| Crystal | Symmetry | System | Functional | Remark | top zone-centre optical mode [cm^-1] | experiment |
|---|---|---|---|---|---|---|
| ordered AlP0.5As0.5 | P-4m2, No. 115 | (001)-plane biaxial strain: -2.4% | PBE | without LO-TO splitting | 415 | - |
| 2H-Si | - | +1.2% [1-100] uniaxial strain | PBE | without LO-TO splitting | 496 | unstrained Si (4-layer polytype, P63/mmc): highest zone-centre phonon = 516 cm⁻¹ (powder, Raman at room temperature) |